DFT results

| Formula | Symmetry | Case | Method | Computed Eg [eV] | experiment |
|---|---|---|---|---|---|
| Sr2Hg4TlIn | #166 | - | LDA | 0.00 | - |
| MgLa2TiO6 | #14 | uniaxially strained by +3% along [100], zero transverse strain | HSE06 | 4.68 | - |
| SnPbGe2 | P-4m2 | -2% uniaxial strain along [001] | PBEsol | 0.00 | - |
| Al5P4As | I-4 | - | PBEsol | 1.41 | - |
| rock-salt strontium telluride | #225 | - | HSE03 | 2.22 | smallest direct gap = 3.6 eV (optical spectroscopy) |
| BaNi2Sb2O8 | #146 | - | PW91 | 0.44 | - |
| KBe2BO3F2 | #155 | at a pressure of 5 GPa | HSE06@PBE | 9.26 | KBe2BO3F2 (R32) at ambient pressure: optical gap = 8.45 eV (UV absorption edge) |
| CdHg2Te3 | #5 | [100] axis strained uniaxially by +1.5% | PBE+D4 | 0.46 | - |
| indium monotelluride | #12 | - | r2SCAN+D3(BJ) | 0.37 | InTe (I4/mcm): band gap = 0.22 eV (polycrystal, optical absorption) |
| Cd2SSe | #156 | - | GW (G0W0 from PBE) | 1.53 | - |
| Ga4Se3S | #156 | ε_biax = +1% in the (0001) plane | HSE06@PBE | 1.38 | - |
| HfSe2 | - | sheet | PBE | 0.69 | - |